[HSE06] Y2Sc2InN5 (C2/m) (remark: doubtful: it includes the strain energy of another functional's geometry): E − E(Imm2 ordering) = -6.479 meV atom⁻¹
[PBEsol+U] Sc₂VPO₈ (No. 119), at 6 GPa: calculated band gap Eg = 3.11 eV [expt.: ScV0.5P0.5O4 (alloy, I41/amd) at ambient pressure: band gap 3.46 eV (295 K, diffuse reflectance)]
[r2SCAN+SOC] Ag8Pb (I4/mmm): calculated band gap Eg = 0.00 eV
[PET-MAD-S 1.6 (machine-learned potential)] TiAgGe₂ (No. 129): bulk elastic modulus = 106 GPa
[PBEsol] Ti4CoAu3 (P4/mmm): average volume per atom = 15.4 Å3/atom
[MN12-SX] Sr₂CaMgCl₈ (No. 65), +2% biaxial strain parallel to (100): calculated band gap Eg = 5.74 eV
[HSE12s] Ni₃Se₄ (No. 227), +1.5% biaxial strain parallel to (001): electronic DOS in a window of about ±0.4 eV centered on the Fermi energy = 0.432 states/eV per atom, elastic strain energy = 3.517 meV atom⁻¹, mean in-plane stress (negative in compression) = 2.236 GPa
[r2SCAN] Pd₂As (No. 36): electronic DOS in a window of about ±0.4 eV centered on the Fermi energy = 0.361 states/eV per atom
[HSE06] hexagonal La₂O₂S, -1% [11̄00] uniaxial strain: calculated band gap Eg = 4.05 eV
[HSE06+BSE] Pb₃F₄Br₂ (No. 164): electron–hole binding energy of the lowest direct excitonic state = 0.685 eV, spectral position of the lowest-energy bright exciton = 3.869 eV, n_BSE(589 nm) = 2.151
[SCAN] rock-salt CdTe (Fm-3m), -1.5% biaxial strain in the (110) plane: average volume per atom = 27.4 Å3/atom [expt.: unstrained CdTe (F-43m): volume 34.01 Å³/atom (diffraction)]
[PET-OMAD-S+D3(BJ) (machine-learned potential)] LaH₂Br (No. 166): formation energy per atom = -1.08 eV/atom